1. Sc2GaAl3N6 (space group Cm): PBE a 9.513 Å, lattice parameter b 4.329 Å, c-axis lattice parameter 6.014 Å, crystal density 4.576 g/cm³, nearest-neighbor distance averaged over all atoms 2.066 Å, conventional unit cell angle β 107.9 degrees
2. Ge3Hf3N8 (space group P-6): PET-OMat-S (machine-learned potential) elastic stiffness coefficient c44 26.50 GPa, ν (Hill average) 0.384, longitudinal sound speed in the polycrystalline material 5.217 km s⁻¹, transverse wave speed cT in a polycrystalline solid 2.266 km s⁻¹, Debye temperature (elastic) 309.5 K
3. ordered NiGe0.25Si0.75 (space group R3), (0001) in-plane biaxial strain of -1%: PBEsol mean atomic volume 11.4 Å^3/atom
4. Mg2HgZnTe4 (space group Cm): PBEsol mean atomic volume 32.3 Å^3/atom
5. BAlAsBi (space group R3m): WC (remark: doubtful: the gap is so narrow that the bands may be inverted) electron band mass 0.03 mₑ
6. VPS4, freestanding sheet: PBEsol nearest-neighbor distance averaged over all atoms 2.110 Å, out-of-plane distance between the outermost atoms 3.754 Å, a 6.822 Å, lattice parameter b 11.01 Å, mean distance d_avg of the 6 nearest atoms from the V site 2.409 Å
7. In4NPAs2 (space group Cm): PET-OMAD-S (machine-learned potential) G_VRH 27.92 GPa, VRH Young's modulus 73.42 GPa, ν (Hill average) 0.315, estimated Vickers hardness (empirical correlation) 4.215 GPa, longitudinal sound speed in the polycrystalline material 4.268 km s⁻¹, transverse wave speed cT in a polycrystalline solid 2.218 km s⁻¹
8. Hf3ZrTiN5 (space group Imm2), -0.75% biaxial strain in the (001) plane: r2SCAN a 3.147 Å, lattice parameter b 4.452 Å, c-axis lattice parameter 15.95 Å, crystal density 11.07 g/cm³, nearest-neighbor distance averaged over all atoms 2.213 Å, minimum first-shell coordination distance d_min of Zr 2.226 Å
9. CsSr2AsCl2 (space group P-6m2), [0001], [1-100] shear strain component = +0.75%: MACE-MPA-0 (machine-learned potential) (remark: without LO-TO splitting) maximum zone-center phonon frequency (no LO-TO splitting) 181 cm⁻¹
10. W2SSeTe2 (space group P3m1), -1.5% biaxial strain in the (0001) plane: rev-vdW-DF2 directional harmonic mean hole mass ⟨1/mh*⟩⁻¹ 1.055 mₑ, strain energy 6.564 meV per atom, half-trace of the in-plane stress tensor (compression negative) -3.164 GPa
11. MgPbO2 (space group P4mm): revTPSS electron band mass 0.68 mₑ
12. Sc3RuIr2P3 (space group Amm2), -1% biaxial strain in the (010) plane: PBEsol maximum distance from P to its first-shell neighbors 2.694 Å, perpendicular strain ε⊥ along the (010) normal 0.725 %
13. Mn6RuPd (space group P-6m2), +1.5% biaxial strain in the (0001) plane: LDA calculated energy band gap 0.00 eV
14. ordered Na0.8Li0.2H (space group I4/mmm): PBEsol elastic stiffness coefficient c13 12.49 GPa, elastic stiffness coefficient c33 50.80 GPa, elastic stiffness coefficient c44 24.97 GPa
15. B2 OsSi: PBEsol mean atomic volume 12.6 Å^3/atom [lab value: OsSi (P213): volume = 13.22 Å³/atom (diffraction)]
16. InScO3 (space group P63/mmc): PBE0 calculated min. direct gap 4.664 eV
17. Rh5B4 (space group P63/mmc), at 6 GPa: PBEsol a 3.303 Å, c-axis lattice parameter 19.93 Å, crystal density 9.840 g/cm³, nearest-neighbor distance averaged over all atoms 2.110 Å, minimum first-shell coordination distance d_min of B 2.060 Å, maximum distance from B to its first-shell neighbors 2.264 Å [lab value: Rh5B4 (P63/mmc) at ambient pressure: a = 3.306, c = 20.394 Å (diffraction); Rh5B4 (hexagonal, P63/mmc) at ambient pressure: density = 9.6 g/cm³ (theoretical density)]
18. ScCu2 (space group I4/mmm), at 15 GPa: RPBE (remark: without LO-TO splitting) maximum zone-center phonon frequency (no LO-TO splitting) 308 cm⁻¹
19. ordered Hf0.5Ti0.5O2 (space group I-4m2), at 15 GPa: PBE (V − V0)/V0 -7.276 %
20. ordered Si0.5Ge0.5O2 (space group I41md): rigid-ion Morse (force field) lowest zone-center optical phonon frequency (negative if imaginary) 186.3 cm⁻¹
21. Mg4InFeO7 (space group P63/mmc): r2SCAN calculated k-mesh bandgap (can be wider than the actual bandgap, values under 0.1 eV given as 0) 0.13 eV
22. SmNi4As12 (space group Im-3): PBE mean atomic volume 18.1 Å^3/atom
23. HfSnSe2Te2 (space group P2/m), lattice fixed to that of HfPtSe2Te2: rVV10 mean density of states in a window of roughly ±0.2 eV centred on EF 0.430 states/eV per atom
24. WMo3SeTe7 (space group P3m1), +3% [11-20] uniaxial strain, lateral dimensions fixed: rev-vdW-DF2 nearest-neighbor distance averaged over all atoms 2.702 Å, minimum first-shell coordination distance d_min of W 2.729 Å, maximum distance from W to its first-shell neighbors 2.748 Å
25. ZrVN2 (space group P4/mmm), under uniaxial strain of +1.5% in the [110] direction: PBEsol mean atomic volume 10.5 Å^3/atom
26. InB5N6 (space group P-62m): PBE0 calculated min. direct gap 5.288 eV
27. ordered AlAs0.5Sb0.5 (space group R3m): PET-MAD-S 1.6 (machine-learned potential) (remark: without LO-TO splitting) maximum zone-center phonon frequency (no LO-TO splitting) 351 cm⁻¹
28. HfGeSi4N8 (space group R3m): PBE0@PBE calculated min. direct gap 3.590 eV
29. Ag3Sb (space group P63/mmc): r2SCAN crystal density 8.784 g/cm³, nearest-neighbor distance averaged over all atoms 2.784 Å, a 4.803 Å, c-axis lattice parameter 8.428 Å, average Ag-site bond length (first coordination sphere) 3.040 Å [lab value: Ag3Sb (dyscrasite): density = 9.75 g/cm³ (calculated from measured cell, X-ray cell)]
30. matlockite (PbFCl) (space group P4/nmm), -3% biaxial strain in the (100) plane, other dimensions held: PBEsol total (electronic + ionic) dielectric constant 25.1
31. ZrTiBr3Cl3 (space group P31m): vdW-DF-C09 net magnetic moment μ 0.04 μ_B/atom
32. ordered Mo0.5W0.5O3 (space group P4mm), -3.6% [110] uniaxial strain, lateral dimensions fixed: HSE06@PBE (remark: doubtful: the cells may differ in a second way, such as a distortion that only some of them made, so their differences needn't come from the stated change) calculated energy band gap 1.31 eV